Computed values

| Compound | Space group | Case | Functional | Remark | Result | experimental value |
|---|---|---|---|---|---|---|
| ordered Fe$_5$Si$_{0.5}$Ge$_{0.5}$ | C2/m | - | PBEsol | - | ΔE$_{mix}$ vs. P$\bar{3}$m1 Fe$_5$Si and P$\bar{3}$m1 Fe$_5$Ge 0.777 meV atom⁻¹; Voigt-Reuss-Hill Poisson ratio ν$_{VRH}$ 0.321; longitudinal acoustic velocity (polycrystalline average) 6.426 km/s; S-wave velocity of the polycrystalline material 3.298 km/s; Debye temperature derived from elastic moduli 496.0 K | - |
| stannite Cu2CdSiTe4 | I-42m | +1.5% biaxial strain in the (001) plane, other dimensions held | GW (G₀W₀@PBEsol) | - | computed band-gap energy 0.78 eV | - |
| Al$_4$S$_2$SeTe$_3$ | P1 | - | GW (G₀W₀@HSE06) | - | computed band-gap energy 3.69 eV | - |
| In2Ga2Te5S | Cm | - | MACE-MPA-0+D3(BJ) (machine-learned potential) | - | bulk modulus 32 GPa | - |
| BC$_2$Hg$_2$ | I4/mmm | - | MS-B86bl | - | formation energy 1.27 eV per atom | - |
| Cd$_3$MgSSeTe$_2$ | Pm | - | PET-OMat-S (machine-learned potential) | without LO-TO splitting | top zone-centre optical mode 318 1/cm | - |
| Al4SiC4 | P63mc | - | TASK | - | computed E$_g$ (direct) 2.491 eV | smallest direct gap = 3.2 eV (hexagonal wurtzite-type Al4SiC4, phase modulated spectroscopic ellipsometry) |
| Cu-Rh compound CuRh$_3$ | I4/mmm | - | optPBE-vdW | - | softest optical mode frequency at q = 0 (negative if unstable) 164.4 1/cm | - |